Computed values

crystal  space group  case  functional  remark  result  experiment
nickel orthotitanate  Fd3̄m  external pressure of 10 GPa  PBEsol  -  cell parameter a 8.141 Å; ρ 5.645 g/cc; average nearest-neighbor distance ⟨dNN⟩ 1.875 Å; average Ni-site bond length (6 nearest neighbors) 2.000 Å  -
cubic SrRuO3  Pm-3m  at 6 GPa  PW91  not the ground state  total magnetic moment per atom 0.34 μ_B/atom  SrRuO3 (orthorhombic perovskite, Pnma) at ambient pressure: saturation moment per atom 0.28 μB
MoReTe₄  P6̄m2  external pressure of 2 GPa  r2SCAN+rVV10  doubtful  max. atomic spin moment ms 1.012 Bohr magnetons  -
3C-SiC  F-43m  -  PET-OMAD-S (machine-learned potential)  without LO-TO splitting  highest optical phonon frequency at Γ 781 1/cm  highest zone-centre phonon 797.5 cm⁻¹ (3C (zinc blende), 292 K, FTIR reflectance)